crystal	symmetry	system	functional	remark	result	experimental value
CuMnO2	P-1	-	SCAN	-	net magnetic moment 0.00 μB per atom	-
Cu2ZnGeTe4	Ama2	-	DFT (LDA)	doubtful: it includes the strain energy of another functional's geometry	formation energy -0.09 eV per atom	-
Ga5Al3Sb8	Amm2	-	DD-PBE0	-	calculated band gap 0.68 eV	-
Sr3Al2In4	C2/m	-	BEEF-vdW	doubtful: it includes the strain energy of another functional's geometry	formation energy -0.31 eV per atom	-
Zn7Cu	Fmmm	-1.5% biaxial strain in the (010) plane	DFT-r2SCAN	-	lattice constant a 5.132 Å; lattice constant b 7.720 Å; lattice constant c 10.97 Å; density 7.964 g/cm³; mean distance to the nearest neighbour 2.567 Å; shortest distance from Zn to its first shell of neighbours 2.566 Å	-
Sn4SiGe3	R3m	-	DFT (LDA)	-	volume 27.9 Å³ per atom	-
Sr2Lu2O5	P4/mmm	-	HISS	doubtful	hole mass (harmonic mean over directions) 1.300 m_e	-
Ta7Pt6	R-3m	-1% uniaxial strain along [11-20]	DFT-r2SCAN	-	lattice constant c 27.76 Å; density 18.70 g/cm³; mean distance to the nearest neighbour 2.672 Å; shortest distance from Pt to its first shell of neighbours 2.550 Å; longest distance from Pt to its first shell of neighbours 3.178 Å; mean transverse strain 0.247 %	-
Zn6STe5	P3m1	-3% biaxial strain in the (10-10) plane	DFT-HSE06	-	calculated smallest direct gap 1.378 eV; energy relative to the unstrained cell 15.87 meV/atom; mean in-plane stress, positive in tension -2.990 GPa	-
PdPt3Sn8	Pm-3m	-	AM05	doubtful	refractive index at 589 nm 2.947; refractive index at 193 nm 0.951	-
Hf2RuIr	Fm-3m	-	MACE-MPA-0 (machine-learned potential)	-	shear modulus (Hill average) 44.78 GPa; Young's modulus (Hill average) 124.4 GPa; elastic constant C11 220.6 GPa; elastic constant C12 168.6 GPa; elastic constant C44 64.40 GPa; Poisson's ratio (Hill average) 0.389	-
NbSi2O6	P-31m	-	DFT-r2SCAN	-	volume 9.1 Å³ per atom	-
B2 IrGa	-	-	SCAN	doubtful: it includes the strain energy of another functional's geometry	energy relative to the Pnma structure -76.78 meV/atom	-
Pd3In	Pm-3m	-0.8% uniaxial strain along [111]	PBEsol+DMFT	-	calculated band gap 0.00 eV	-
Pt3Ni5	I-4m2	-	EAM (force field)	-	bulk modulus 206 GPa	-
NiPt	Pmma	at 6 GPa	DFT-PBEsol	-	density of states within about 0.2 eV of the Fermi level 1.620 states/eV per atom; mean Fermi velocity 2.378 10⁵ m/s; spin polarisation near the Fermi level -46.47 %; largest spin moment on one atom 0.643 μB	Ni0.5Pt0.5 (alloy, Fm-3m) at ambient pressure: ordered moment = 0.28 μB (for Ni, magnetic diffuse neutron scattering)